Calculated properties

According to PBEsol, Hg₃ZnS₄ in Amm2, orthorhombic (remark: without LO-TO splitting) has a highest phonon wavenumber at q = 0 (without LO–TO splitting) of 301 cm⁻¹.
According to SevenNet-0 (machine-learned potential), Co₃PtGe₄ in C2/m, monoclinic (remark: without LO-TO splitting) has a highest phonon wavenumber at q = 0 (without LO–TO splitting) of 255 cm⁻¹.
According to PET-OMat-S (machine-learned potential), NiCuZn₂Se₄ in I4̄2m, tetragonal (remark: without LO-TO splitting) has a highest phonon wavenumber at q = 0 (without LO–TO splitting) of 237 cm⁻¹.
According to PET-OMat-S (machine-learned potential), Ir4P4Se3S in R3 (remark: without LO-TO splitting) has a highest phonon wavenumber at q = 0 (without LO–TO splitting) of 426 cm⁻¹.
According to PET-OMAD-S (machine-learned potential), Li₄Zn₃ in R3̄m, rhombohedral (C2/m starting geometry) (remark: without LO-TO splitting) has a highest phonon wavenumber at q = 0 (without LO–TO splitting) of 400 cm⁻¹.
At the PET-OMat-S (machine-learned potential) level, RuFe₃Al₄ in P4/mmm, tetragonal (remark: without LO-TO splitting) shows a highest phonon wavenumber at q = 0 (without LO–TO splitting) of 333 cm⁻¹.
At the BEEF-vdW level, LiHf₂N₃ in P3̄m1, trigonal (remark: without LO-TO splitting) shows a highest phonon wavenumber at q = 0 (without LO–TO splitting) of 640 cm⁻¹.
According to MACE-MPA-0 (machine-learned potential), ScNb2O6 in P-1 (remark: without LO-TO splitting) has a highest phonon wavenumber at q = 0 (without LO–TO splitting) of 664 cm⁻¹.
At the PET-MAD-S 1.6 (machine-learned potential) level, Ba2SnSTe2Se in Immm (remark: without LO-TO splitting) shows a highest phonon wavenumber at q = 0 (without LO–TO splitting) of 262 cm⁻¹.
According to rVV10, Fe2PtNiN in P4/mmm (remark: without LO-TO splitting) has a highest phonon wavenumber at q = 0 (without LO–TO splitting) of 565 cm⁻¹.
At the HSE06 level, SrMg₄Ge₃ in P4/mmm, tetragonal (remark: without LO-TO splitting) shows a highest phonon wavenumber at q = 0 (without LO–TO splitting) of 314 cm⁻¹.
At the PET-MAD-S 1.6 (machine-learned potential) level, SrLa₃Te₄ in Cmmm, orthorhombic (remark: without LO-TO splitting) shows a highest phonon wavenumber at q = 0 (without LO–TO splitting) of 139 cm⁻¹.
According to SevenNet-0 (machine-learned potential), MgSc2Fe in P4/mmm (+2% biaxial strain in the (001) plane) (remark: without LO-TO splitting) has a highest phonon wavenumber at q = 0 (without LO–TO splitting) of 203 cm⁻¹.
According to SevenNet-l3i5 (machine-learned potential), Sr₄In₆O₁₂S in I4̄3m, cubic (remark: without LO-TO splitting) has a highest phonon wavenumber at q = 0 (without LO–TO splitting) of 611 cm⁻¹.
According to rVV10, InSb3STe5 in Cm (remark: without LO-TO splitting) has a highest phonon wavenumber at q = 0 (without LO–TO splitting) of 177 cm⁻¹.
At the LDA level, RbZn₄As₃ in P4/mmm, tetragonal (under biaxial strain of +1% in the (001) plane) (remark: without LO-TO splitting) shows a highest phonon wavenumber at q = 0 (without LO–TO splitting) of 229 cm⁻¹.
According to MACE-MPA-0 (machine-learned potential), SnGe₂SiO₈ in P4̄, tetragonal (remark: without LO-TO splitting) has a highest phonon wavenumber at q = 0 (without LO–TO splitting) of 942 cm⁻¹.
At the HSE06 level, Zr₃NbCN₃ in P4/mmm, tetragonal (remark: without LO-TO splitting) shows a highest phonon wavenumber at q = 0 (without LO–TO splitting) of 598 cm⁻¹.
At the r²SCAN+D3(BJ) level, C₆H₂Cl₂O₄ in P2₁/c, monoclinic (P = 3 GPa) (remark: without LO-TO splitting) shows a highest phonon wavenumber at q = 0 (without LO–TO splitting) of 3170 cm⁻¹.
At the HSE06 level, Au3Cu3Ga2 in Pmmm (remark: doubtful: it relaxed to a cell whose proportions differ from the given one's by over 8%; without LO-TO splitting) shows a highest phonon wavenumber at q = 0 (without LO–TO splitting) of 177 cm⁻¹.
According to BEEF-vdW, carbon dioxide-III (P = 2 GPa) (remark: without LO-TO splitting) has a highest phonon wavenumber at q = 0 (without LO–TO splitting) of 2373 cm⁻¹. In the lab, CO2 (alpha-CO2 (cubic), Pa-3) shows a highest zone-centre phonon of 2344 cm⁻¹ (film, 65 K, infrared transmission spectroscopy).
At the PET-OMat-S (machine-learned potential) level, TaMnPd6 in P4/mmm (remark: without LO-TO splitting) shows a highest phonon wavenumber at q = 0 (without LO–TO splitting) of 206 cm⁻¹.
At the r2SCAN level, cubic antiperovskite Ba₃SnO ([001] axis strained uniaxially by +3%) (remark: without LO-TO splitting) shows a highest phonon wavenumber at q = 0 (without LO–TO splitting) of 177 cm⁻¹.
At the SevenNet-0 (machine-learned potential) level, Fe2AgS4 in Fd-3m (remark: not the ground state; without LO-TO splitting) shows a highest phonon wavenumber at q = 0 (without LO–TO splitting) of 372 cm⁻¹.
At the SevenNet-0 (machine-learned potential) level, HfZr₅S₆ in P6̄2m, hexagonal (remark: without LO-TO splitting) shows a highest phonon wavenumber at q = 0 (without LO–TO splitting) of 341 cm⁻¹.
According to PBEsol, ScTl₃C₃ in P6₃/mmc, hexagonal (remark: without LO-TO splitting) has a highest phonon wavenumber at q = 0 (without LO–TO splitting) of 533 cm⁻¹.
According to SevenNet-0 (machine-learned potential), Pt₂CuAl₄ in R3̄m, rhombohedral (remark: without LO-TO splitting) has a highest phonon wavenumber at q = 0 (without LO–TO splitting) of 277 cm⁻¹.
At the PBEsol level, SrNi₂P₂ in I4/mmm, tetragonal (remark: without LO-TO splitting) shows a highest phonon wavenumber at q = 0 (without LO–TO splitting) of 337 cm⁻¹.
According to MACE-MPA-0 (machine-learned potential), RbGaHf₂O₆ in P4/mmm, tetragonal (remark: without LO-TO splitting) has a highest phonon wavenumber at q = 0 (without LO–TO splitting) of 705 cm⁻¹.
According to PBEsol, Zr₄FeCu₃ in P4/mmm, tetragonal (remark: without LO-TO splitting) has a highest phonon wavenumber at q = 0 (without LO–TO splitting) of 219 cm⁻¹.
According to PET-OMat-S (machine-learned potential), Ta4V3CrFe4 in P2/m (remark: without LO-TO splitting) has a highest phonon wavenumber at q = 0 (without LO–TO splitting) of 369 cm⁻¹.
At the GAM level, Tl₂NaSbO₄ in I4̄, tetragonal (remark: without LO-TO splitting) shows a highest phonon wavenumber at q = 0 (without LO–TO splitting) of 704 cm⁻¹.